First-principles data

PBEsol+U run on tetragonal Cu3YBa2O6 (remark: without LO-TO splitting) finished: highest optical phonon frequency at Γ = 617 cm^-1
r²SCAN run on SrBaSi (Pnma, orthorhombic) (remark: without LO-TO splitting) finished: highest optical phonon frequency at Γ = 225 cm^-1
r²SCAN run on AgSrF4 (C2/m, monoclinic) (remark: without LO-TO splitting) finished: highest optical phonon frequency at Γ = 425 cm^-1
r²SCAN run on YF3 (P6_3/mmc, hexagonal) (remark: has imaginary modes; without LO-TO splitting) finished: highest optical phonon frequency at Γ = 492 cm^-1 [experiment: YF3 (Pnma): highest zone-centre phonon 514 cm⁻¹ (295 K, polarized Raman)]
r²SCAN+rVV10 run on Co(CH4N2S)2(SCN)2 (P-1, triclinic) (remark: without LO-TO splitting) finished: highest optical phonon frequency at Γ = 3538 cm^-1
r²SCAN run on In2PdLi (Fm-3m, cubic) (remark: without LO-TO splitting) finished: highest optical phonon frequency at Γ = 309 cm^-1
r²SCAN run on Mn3Ba2Sb2O2 (I4/mmm, tetragonal) (remark: has imaginary modes; without LO-TO splitting) finished: highest optical phonon frequency at Γ = 351 cm^-1
r²SCAN+U run on Cr3Zn2O8 (P6_3mc, hexagonal) (remark: without LO-TO splitting) finished: highest optical phonon frequency at Γ = 716 cm^-1
r²SCAN+U run on FeAlF5 (Immm) (remark: has imaginary modes; without LO-TO splitting) finished: highest optical phonon frequency at Γ = 709 cm^-1
r²SCAN+rVV10 run on Ca4O5H2 (P-3m1, trigonal) (remark: has imaginary modes; without LO-TO splitting) finished: highest optical phonon frequency at Γ = 3804 cm^-1
r²SCAN+U run on BaSrNi4V4O16 (I-4c2) (remark: without LO-TO splitting) finished: highest optical phonon frequency at Γ = 926 cm^-1
r²SCAN+rVV10 run on Zn(HSeO3)2·2H2O (P2_1/c, monoclinic) (remark: without LO-TO splitting) finished: highest optical phonon frequency at Γ = 3539 cm^-1
r²SCAN run on half-Heusler CoHfSb (remark: without LO-TO splitting) finished: highest optical phonon frequency at Γ = 236 cm^-1
r²SCAN+rVV10 run on Ag3TeSe3Br (R3m, rhombohedral) (remark: has imaginary modes; without LO-TO splitting) finished: highest optical phonon frequency at Γ = 231 cm^-1
r²SCAN+U+rVV10 run on N2H7VO5P (P2_1, monoclinic) (remark: without LO-TO splitting) finished: highest optical phonon frequency at Γ = 3500 cm^-1
r²SCAN run on MoO3 (P6/mmm) (remark: has imaginary modes; without LO-TO splitting) finished: highest optical phonon frequency at Γ = 927 cm^-1 [experiment: MoO3 (orthorhombic alpha, Pnma): highest zone-centre phonon 996 cm⁻¹ (300 K, micro-Raman)]
r²SCAN+U run on IrCrSrO6 (P312, trigonal) (remark: without LO-TO splitting) finished: highest optical phonon frequency at Γ = 698 cm^-1
r²SCAN run on alpha-WO3 (P4/ncc, tetragonal) (remark: has imaginary modes; without LO-TO splitting) finished: highest optical phonon frequency at Γ = 1077 cm^-1
r²SCAN run on ZnCsPO4 (Pnma, orthorhombic) (remark: has imaginary modes; without LO-TO splitting) finished: highest optical phonon frequency at Γ = 1166 cm^-1
r²SCAN run on Zr2La2O7 (C2/m, monoclinic) (remark: without LO-TO splitting) finished: highest optical phonon frequency at Γ = 776 cm^-1
r²SCAN+U run on triclinic V2NiO6 (remark: without LO-TO splitting) finished: highest optical phonon frequency at Γ = 1004 cm^-1
r²SCAN run on AuMgF6 (R-3, rhombohedral) (remark: without LO-TO splitting) finished: highest optical phonon frequency at Γ = 574 cm^-1
r²SCAN run on MoMgSr2O6 (C2/m, monoclinic) (remark: has imaginary modes; without LO-TO splitting) finished: highest optical phonon frequency at Γ = 823 cm^-1
r²SCAN run on Y2Ba9Si6O24 (R-3, rhombohedral) (remark: without LO-TO splitting) finished: highest optical phonon frequency at Γ = 1000 cm^-1